| formula | space group | system | theory | result | experiment |
|---|---|---|---|---|---|
| Y₂InSe | P6₃/mmc, no. 194 | - | r2SCAN+rVV10 | enthalpy of formation -1.28 eV atom⁻¹ | - |
| α-strontium metasilicate | C2/c, no. 15 | neutral silicon vacancy defect (VSi) | r2SCAN | change in total cell magnetization due to one vacancy 2 μ_B | - |
| gold cyanide | P6mm, no. 183 | - | r2SCAN+rVV10 | K0 64 GPa | - |
| spinel nickel germanate(100) | - | - | r2SCAN+U | ionization energy 6.97 eV | - |
| tungsten disulphide | P6₃/mmc, no. 194 | - | HSE06+D3 | theoretical Eg^dir 2.40 eV; D_calc 8.19 g cm⁻³; ΔE vs. competing phases -911 meV per atom | smallest direct gap = 1.97 eV (roughly, as the A exciton's energy, at an unstated temperature, by spectroscopic ellipsometry, on exfoliated multilayer flakes), density = 7.5 g/cm³ (C7) |
| NaCo₂In₉ | P6/mmm, no. 191 | - | r2SCAN+rVV10 | D_calc 7.18 g cm⁻³; ΔE vs. competing phases 12 meV per atom; crystal binding energy relative to isolated atoms 2.97 eV atom⁻¹; DOS at EF 0.20 per eV per atom | - |
| Ni₉Ge₄B₂(110) | I4̄2m, no. 121 | different surface termination, without spin polarization | r2SCAN | surface energy per unit area 1.50 J m-2 | - |
| BiSb₃Te₃ | R3m, no. 160 | - | r2SCAN+rVV10 | G 22 GPa; Young modulus 54 GPa | - |
| CaGdMg₂(111) | Fm3̄m, no. 225 | - | r2SCAN+rVV10 | surface energy per unit area 0.96 J m-2 | - |
| Te₂Br₂Cl₂ | P1, no. 1 | - | r2SCAN+rVV10 | volume per atom 31.3 A^3/atom | - |
| Mg₂CdZn₂Te₅ | I4̄m2, no. 119 | indium substituting for magnesium (InMg) | the study of a defect (r2SCAN+rVV10, against HSE06's band edges, with one trapped carrier's self-interaction removed) | mid-gap defect formation energy in the most favourable chemical-potential limit 0.29 eV; mid-gap defect formation energy minimised over sites and allowed chemical potentials 0.29 eV | - |
| SrNb₈O₁₄ | Pbam, no. 55 | bromine interstitial defect (Brᵢ) | r2SCAN | effective volume of one added bromine atom 23.0 Å³; change in total magnetization of the cell upon insertion of one Br atom 0.00 μ_B | - |
| Ta₆CN₂ | P3̄1m, no. 162 | nickel interstitial defect (Niᵢ) | r2SCAN | binding energy of a single interstitial Ni atom -2.86 eV; effective volume of one added nickel atom 10.3 Å³; change in total magnetization of the cell upon insertion of one Ni atom 0.00 μ_B | - |
| MnNi₇ | Fm3̄m, no. 225 | oxygen interstitial defect (Oᵢ) | r2SCAN | binding energy of a single interstitial O atom 0.06 eV; effective volume of one added oxygen atom 10.1 Å³; change in total magnetization of the cell upon insertion of one O atom 1.09 μ_B | - |
| AlTi₂V₂N₃ | P6₃/mmc, no. 194 | - | linear response in LDA | highest Stoner factor 0.81 | - |
| Cs2CeO3 | Cmc21 | - | HSE06 | theoretical energy band gap 4.00 eV | - |
| CuTaO₃ | C2/m, no. 12 | - | r2SCAN | hole polaron level above the VBM 0.70 eV; EST(h⁺) 0.33 eV | - |
| Hf₃Ni₄Ge₄ | Immm, no. 71 | - | r2SCAN | G 96 GPa; Young modulus 244 GPa | - |
| Li₂Ta₄O₁₁ | R3̄c, no. 167 | - | r2SCAN+rVV10 | volume per atom 11.9 A^3/atom | - |
| Ag₁₆ScAl₁₅Se₈S₂₄ | P1, no. 1 | - | r2SCANh | net magnetic moment μ 0.00 μ_B/atom | - |
| ZnGa₂GeN₄ | Pmn2₁, no. 31 | - | r2SCAN | G 109 GPa; Young modulus 275 GPa | - |
| BaIrZn3 | I4mm | - | r2SCAN | K0 49 GPa | - |
| Al2Te4O11 | P1 | - | r2SCAN+D4 | volume per atom 16.2 A^3/atom | - |
| CuZn₂InSe₄ | I4̄, no. 82 | - | r2SCAN | D_calc 5.49 g cm⁻³; ΔE vs. competing phases 5 meV per atom; crystal binding energy relative to isolated atoms 3.12 eV atom⁻¹ | - |
| NiIrSi(013) | Pnma, no. 62 | ISPIN = 1 | r2SCAN | surface energy per unit area 1.96 J m-2 | - |
| 6H-silicon carbide | P6₃mc, no. 186 | bismuth substituting for carbon (BiC) | the study of a defect in HSE06 (with r2SCAN's lattice and size correction) | donor level below the CBM (HSE06) 0.21 eV; depth of the deepest CTL from the closest band edge (HSE06 hybrid functional) 0.21 eV | - |
| DyCu₅Ga₇ | Imm2, no. 44 | - | r2SCAN | volume per atom 14.7 A^3/atom | - |
| Nb2Ru5Si3 | Cmc21 | - | r2SCAN | D_calc 9.08 g cm⁻³; crystal binding energy relative to isolated atoms 6.43 eV atom⁻¹; DOS at EF 0.459 per eV per atom | - |
| La2Ni3Ir | R-3m | (02-21) surface, no spin | r2SCAN | work function φ 2.67 eV | - |
| Ag₇Al₃(001) | Pmmn, no. 59 | - | r2SCAN | surface energy per unit area 0.92 J m-2 | - |
| Hg₃TiO₂F₆ | R3̄m, no. 166 | - | HSE06+D3 | enthalpy of formation -2.02 eV atom⁻¹ | - |
| Bi₂SeS₂ | R3m, no. 160 | - | r2SCAN+D4 | G 20 GPa; Young modulus 49 GPa | - |